With DFT (LDA), we obtain for BaSrPt₂O₆ (P3m1) a calculated smallest direct gap of 1.819 eV.
Calculations on IBr₃ (P1̄) (under an applied pressure of 3 GPa) with rev-vdW-DF2 (remark: doubtful) yield a hole mass (harmonic mean over directions) of 1.846 m_e.
With r2SCAN+rVV10, we obtain for HfVSeTe₃ (Pm) a formation energy of -0.82 eV/atom.
Calculations on Zr₂Pt₂Se₅Te₃ (Pm) (uniaxially strained by +0.8% along [100]) with OFR2 yield a density of states within about 0.4 eV of the Fermi level of 0.252 states/eV per atom.
With DFT-r2SCAN, we obtain for Sc₆IrCo₅ (Cmmm) (uniaxially strained by +3% along [001]) a density of states within about 0.4 eV of the Fermi level of 0.511 states/eV per atom, a spin polarisation near the Fermi level of -16.33 % and a largest spin moment on one atom of 1.191 μB.
With DFT-PBEsol, we obtain for NiCoSn4 (I422) a density of states within about 0.2 eV of the Fermi level of 0.454 states/eV per atom.
With TM, we obtain for BaBiPS₄ (C2/m) a density of states within about 0.4 eV of the Fermi level of 0.317 states/eV per atom.
With DFT-PBEsol, we obtain for TiNi2Al5 (Cm) a volume of 13.9 Å³/atom.
Calculations on CoPt3Ni4 (Imm2) (+1% biaxial strain in the (100) plane) with DFT-PBEsol yield a volume of 12.4 Å³/atom.
Calculations on Fe₂Co₃PdNi₂ (Cmmm) with DFT-PBEsol yield a shear modulus (Hill average) of 102.8 GPa, a Young's modulus (Hill average) of 267.4 GPa, a Poisson's ratio (Hill average) of 0.300, a longitudinal speed of sound in a polycrystal of 6.156 km/s, a transverse speed of sound in a polycrystal of 3.291 km/s and an elastic Debye temperature of 489.2 K.
With SCAN+rVV10, we obtain for Mg₄RhCu₂Ag (R3̄m) (remark: doubtful: it includes the strain energy of another functional's geometry) a formation energy of -0.27 eV/atom.
Experimentally, Mg2NF (I41/amd) has a volume of 11.00 Å³/atom (diffraction). Calculations on Mg2NF (Fd-3m) with DFT-PBEsol yield a volume of 11.0 Å³/atom.
With B1WC, we obtain for PbFeC₂O₆ (R3̄m) a largest spin moment on one atom of 3.664 μB.
With DFT-HSE06, we obtain for TaSn₂S₆ (R3̄) a density of states within about 0.2 eV of the Fermi level of 0.190 states/eV per atom.
With DFT-HSE06, we obtain for ordered In₀.₄Ga₀.₆As (Cm) a volume of 25.0 Å³/atom.
With DFT-PBEsol, we obtain for Sr₄TaNbN₂O₆ (Amm2) a median energy of the optical transitions of 5.662 eV.